Within PBE+U, orthorhombic HfGeO4 (hafnium germanate) in Cmmm, no. 65 (lattice fixed to that of TiGeO4) is found to have a lowest ω_opt(Γ) (< 0 if imaginary) of -46.57 cm⁻¹.

rhombohedral barium zirconium oxide BaZrO2 in R3m, no. 160 (uniaxially strained by -1% along [0001]) was studied in PBEsol (remark: doubtful), where its electronic density of states near the Fermi level (within about 0.2 eV) equals 0.296 states/eV per atom.

orthorhombic platinum palladium silicide PtPdSi2 in Pmn2_1, no. 31 (uniaxially strained by -0.5% along [100]) was studied in MACE-MPA-0 (machine-learned potential), where its average volume per atom equals 15 Å^3/atom.

Within LDA, TiZrCN in P4/mmm is found to have an electronic density of states near the Fermi level (within about 0.2 eV) of 0.321 states/eV per atom and an average band velocity magnitude at EF of 6.185 10⁵ m/s.

Within WC, Co2AgPd in P2/m (+1% uniaxial strain along [001]) is found to have an electronic density of states near the Fermi level (within about 0.2 eV) of 1.180 states/eV per atom, an average band velocity magnitude at EF of 2.789 10⁵ m/s, a spin polarisation of the electronic states near the Fermi level of -74.75 % and a largest local spin magnetic moment μ_spin of 1.809 Bohr magnetons.

Within PBE+D3(BJ), trigonal gold bismuth selenide AuBiSe2 in P3m1, no. 156 (lattice fixed to that of AuBiS2) (remark: doubtful) is found to have an average band velocity magnitude at EF of 3.450 10⁵ m/s.

orthorhombic ordered Zn0.75Hg0.25Te in Amm2, no. 38 (Imm2 atomic arrangement) was studied in HSE06@PBE, where its calculated bandgap energy equals 1.4 eV.

Within PBE+U, hexagonal nickel copper tin oxide Ni3Cu2SnO8 in P6_3mc, no. 186 is found to have an average volume per atom of 11 Å^3/atom.

Within r2SCAN, cubic RbH (rubidium hydride) in Fm-3m, no. 225 (lattice fixed to that of KH) is found to have an average high-frequency dielectric constant of 2.814, a directionally averaged long-wavelength refractive index of 1.677 and a signed birefringence (nε − nω) of 0.000.

titania(B) in C2/m, no. 12 (under biaxial strain of -3% in the (001) plane, other dimensions fixed) was studied in SevenNet-0 (machine-learned potential), where its energy relative to the unstrained structure equals 29.88 meV atom⁻¹ and its half-trace of the in-plane stress tensor (compression negative) equals -13.91 GPa.

Within PBEsol, orthorhombic PbSi2CGe2 in Imm2, no. 44 is found to have an electronic density of states near the Fermi level (within about 0.2 eV) of 0.346 states/eV per atom.

WMo3Se8 in Imm2 was studied in LDA, where its ΔHf equals -0.7 eV atom⁻¹.

As measured, CuCl (F-43m) has a volume of 19.90 Å³/atom (diffraction). zinc-blende cuprous chloride in F-43m, no. 216 was studied in PW91, where its average volume per atom equals 20 Å^3/atom.

Within rev-vdW-DF2, monoclinic ordered Sn0.25Ge0.75Se in Pm, no. 6 is found to have a calculated minimum vertical band gap of 0.790 eV.

HfTiI8 in P2 was studied in mBJ, where its conduction-band effective mass equals 3.03 m_0.

tetragonal Mo5B2Si in I4/mcm, no. 140 was studied in LDA, where its electronic density of states near the Fermi level (within about 0.4 eV) equals 0.606 states/eV per atom.

Within PBE, tetragonal intermetallic MnFePtCo in P4mm, no. 99 is found to have a ΔHf of -0.1 eV atom⁻¹.

A 2D sheet of Hf4Se3S3Te2 was studied in PBE+D3(BJ), where its mean nearest-neighbour distance equals 2.624 angstrom, its separation of the outermost nuclei along the surface normal equals 9.637 angstrom, its lattice parameter along the a axis equals 3.705 angstrom, its b lattice parameter equals 6.426 angstrom and its average Hf-site bond length (6 nearest neighbors) equals 2.673 angstrom.

Experimentally, unstrained Mn0.50Zn0.50 (alloy, β1, CsCl type, Pm-3m) has an ordered moment of 3.4 μB (for Mn, canted, total Mn moment, neutron diffraction). Within WC, cubic intermetallic MnZn in Pm-3m, no. 221 (under biaxial strain of +2% in the (110) plane, other dimensions fixed) is found to have an electronic density of states near the Fermi level (within about 0.2 eV) of 0.526 states/eV per atom, an average band velocity magnitude at EF of 3.022 10⁵ m/s, a spin polarisation of the electronic states near the Fermi level of -8.90 %, a largest local spin magnetic moment μ_spin of 3.010 Bohr magnetons, an energy relative to the unstrained structure of 8.950 meV atom⁻¹ and a half-trace of the in-plane stress tensor (compression negative) of 5.527 GPa.

rhombohedral bismuth iron aluminum oxide Bi2FeAlO6 in R3, no. 146 was studied in PBE, where its largest local spin magnetic moment μ_spin equals 3.722 Bohr magnetons.

monoclinic intermetallic AlCo in C2/m, no. 12 was studied in PBE, where its electronic density of states near the Fermi level (within about 0.2 eV) equals 1.001 states/eV per atom, its spin polarisation of the electronic states near the Fermi level equals -33.60 % and its largest local spin magnetic moment μ_spin equals 0.727 Bohr magnetons.

CdZnTe2 in P3m1 (+0.8% uniaxial strain along [1-100]) was studied in GLLB-SC, where its hole conductivity effective mass (directional harmonic mean) equals 0.240 m_0.

cubic InSe (indium monoselenide) in Fm-3m, no. 225 (lattice fixed to that of InTe) was studied in PBE, where its electronic density of states near the Fermi level (within about 0.2 eV) equals 0.651 states/eV per atom, its average band velocity magnitude at EF equals 6.506 10⁵ m/s, its isotropically averaged Drude plasma energy equals 5.279 eV and its (ρλ)_avg over directions equals 12.67 10⁻¹⁶ Ω m².

Cs3P in Fm-3m (at 2 GPa) was studied in LDA, where its average volume per atom equals 34 Å^3/atom.